Formula; Symmetry; System; measured; Functional; Mean atomic volume [Å³/atom]
Cs2Cu2Cl2IBr; Amm2; +1.5% strain applied along the [001] axis; -; r2SCAN; 32.2
Ti2Sn; P63/mmc; -; volume = 17.81 Å³/atom (diffraction); r2SCAN; 18.1
tricobalt nitride; P6322; -; -; PET-OMat-S (machine-learned potential); 9.6
cubic perovskite calcium ferrate(IV); Pm-3m; -; -; MACE-MPA-0 (machine-learned potential); 11.5